Q: What does SCAN give for ClF3 in Cmc21?
A: The electron effective mass is 3.80 m_e.

Task: estimate the GGA-PBEsol result for Rb2BaZnF6 in P4/mmm.
Answer: lowest zone-centre optic mode frequency (negative when imaginary) -181.0 cm⁻¹ and average high-frequency dielectric constant 2.221

Q: What does DFT-LDA give for SrRuO3 in Imma?
A: The magnetic moment is 0.29 μB per atom.
When SrRuO3 (orthorhombic perovskite, Pnma) is measured, the saturation moment per atom is 0.32 μB (single crystal, magnetization).

Q: What does GGA-PBEsol give for 2H-ZnS (-2.4% biaxial strain parallel to (0001))?
A: The lowest zone-centre optic mode frequency (negative when imaginary) is 68.74 cm⁻¹ and the average high-frequency dielectric constant is 6.027.
Experimentally, unstrained ZnS (phase not stated) has an electronic permittivity of 5.13.

Task: estimate the GGA-PBEsol result for sellaite (MgF2).
Answer: static relative permittivity 5.4
As measured, MgF2 (P42/mnm) has a static permittivity of 5.5.

Q: What does GGA-PBEsol give for Hf5AlSiC3 in R3m (+1% biaxial strain parallel to (0001))?
A: The out-of-plane strain ε_⊥ for the (0001) orientation is -0.621 %.

Task: estimate the GGA-PBEsol result for Ce2RuAlO6 in P4/mmm.
Answer: density ρ 7.516 g/cm³, average nearest-neighbor distance 2.034 Å, unit cell dimension a 5.400 Å, length of lattice vector c 3.821 Å and average Ru-site bond length (6 nearest neighbors) 1.954 Å

Q: What does SevenNet-l3i5 (machine-learned potential) give for Ni4GeSi3 in Pm?
A: The bulk modulus is 173 GPa.

Q: What does revPBE give for Sc2AlN3 in Cm (remark: doubtful: it includes the strain energy of another functional's geometry)?
A: The formation enthalpy is -1.59 eV atom⁻¹.

Q: What does DFT-LDA give for ordered Ba0.5Ca0.5FCl in P4mm (-0.8% axial strain in the [001] direction) (remark: without LO-TO splitting)?
A: The highest Γ-point phonon frequency is 323 cm⁻¹.

Q: What does MACE-MPA-0 (machine-learned potential) give for Ni4TiGeO8 in F-43m (remark: not the ground state; without LO-TO splitting)?
A: The highest Γ-point phonon frequency is 730 cm⁻¹.

Q: What does GGA-PBEsol give for BaMnSb2 in I4/mmm (+3% biaxial strain parallel to (001))?
A: The cell volume per atom is 29.6 A^3/atom.
In experiments on unstrained BaMnSb2 (I4/mmm), the volume is 31.22 Å³/atom (diffraction).

Task: estimate the GGA-PBE result for Cs2Y2S3O in Pm (remark: doubtful: it includes the strain energy of another functional's geometry).
Answer: formation enthalpy -2.02 eV atom⁻¹

Task: estimate the MACE-MPA-0 (machine-learned potential) result for Ba2TiNbO6 in P4/mmm.
Answer: cell volume per atom 13.8 A^3/atom

Task: estimate the GGA-PBE result for SrAl2HfO6 in R32.
Answer: unit cell dimension a 5.302 Å, length of lattice vector c 12.91 Å, density ρ 6.595 g/cm³ and average nearest-neighbor distance 1.972 Å

Q: What does GGA-PBEsol give for SnC2O6 in C222?
A: The calculated direct band gap is 2.344 eV.

Q: What does revPBE give for NaCl (+2% strain along [001], no Poisson relaxation)?
A: The calculated electronic band gap is 5.01 eV.
Measurements on unstrained NaCl (cubic, Fm-3m) find a band gap of 8.8 eV.

Task: estimate the optB88-vdW result for SbSc2BN4 in Cm (at 5 GPa).
Answer: calculated direct band gap 1.440 eV

Q: What does PET-OMat-S (machine-learned potential) give for Si3C2Ge in Imm2?
A: The cell volume per atom is 13.3 A^3/atom.

Task: estimate the PBE+D3(BJ) result for tetragonal AgI in P4/nmm (+1.5% biaxial strain parallel to (001)).
Answer: unit cell dimension a 4.457 Å, length of lattice vector c 6.109 Å, density ρ 6.425 g/cm³, average nearest-neighbor distance 2.893 Å, minimum first-shell coordination distance d_min of I 2.893 Å and largest I–ligand distance in the first coordination shell 2.893 Å
As measured, unstrained AgI (cubic) has a density of 5.67 g/cm³.

Task: estimate the revPBE+D3(BJ) result for InS in Fm-3m (on the lattice of InSe).
Answer: density of states N(E) averaged over approximately E_F ± 0.2 eV 0.541 states/eV per atom and average band velocity magnitude at E_F 7.059 10⁵ m/s

Task: estimate the PBE+D3(BJ) result for Hf2ZrSSe5 in P3m1 (+0.8% biaxial strain parallel to (0001)).
Answer: calculated electronic band gap 0.32 eV

Q: What does PBE+D3(BJ) give for V2Pt3SSe9 in P3m1 (sheared by +1.5% between the [0001] and [1-100] axes)?
A: The average nearest-neighbor distance is 2.499 Å, the minimum first-shell coordination distance d_min of Pt is 2.497 Å and the largest Pt–ligand distance in the first coordination shell is 2.505 Å.

Task: estimate the BLYP result for In2Ga3AlN6 in Cm ((100) in-plane biaxial strain of +1.5%, no out-of-plane cell relaxation).
Answer: electron effective mass 0.12 m_e